r2SCAN meta-GGA predicts that CaPoF$_6$ (P1, No. 1) has a V/N of 15 Å³/atom.
r2SCAN meta-GGA predicts that Ti3Rh5 (P21/m) has a V/N of 14 Å³/atom. Measurements on Ti3Rh5 (Pbam) find a volume of 14.24 Å³/atom (diffraction).
r2SCAN meta-GGA gives LaYPt2Si2 (P-6m2) a V/N of 21 Å³/atom.
r2SCAN meta-GGA gives Li$_5$Sc$_2$TaO$_8$ (C2, No. 5) a V/N of 10 Å³/atom.
r2SCAN+U predicts that LiCrF$_6$ (R-3, No. 148) has a V/N of 12 Å³/atom.
r2SCAN meta-GGA predicts that Lu$_2$Au$_3$ (I4/mmm, No. 139) has a V/N of 21 Å³/atom.
GGA-PBE gives CaAuIn (F-43m) a V/N of 27 Å³/atom. Experimentally, CaAuIn (Pnma) has a volume of 23.72 Å³/atom (diffraction).
r2SCAN meta-GGA gives MoTcRh$_2$ (I-4m2, No. 119) a V/N of 14 Å³/atom.
r2SCAN+rVV10 predicts that LiGeBr3 (R-3) has a V/N of 27 Å³/atom.
r2SCAN meta-GGA gives tetragonal GeO$_2$ a V/N of 9 Å³/atom. When it is measured, the volume is 9.26 Å³/atom (diffraction).
r2SCAN+U gives LiNiO2 (C2/m) a V/N of 8 Å³/atom.
r2SCAN meta-GGA predicts that H2B2P2O9 (C2) has a V/N of 10 Å³/atom.
r2SCAN+rVV10 predicts that ThNI (Pmmn, No. 59) (without spin polarization) has a V/N of 30 Å³/atom.
GGA-PBE predicts that NaCaPt$_2$P$_2$ (P-3m1, No. 164) has a V/N of 21 Å³/atom.
r2SCAN+rVV10 gives Na$_3$VO$_2$F$_4$ (P1, No. 1) a V/N of 12 Å³/atom.
r2SCAN meta-GGA predicts that Co$_2$NiBe$_5$ (I4/mmm, No. 139) has a V/N of 8 Å³/atom.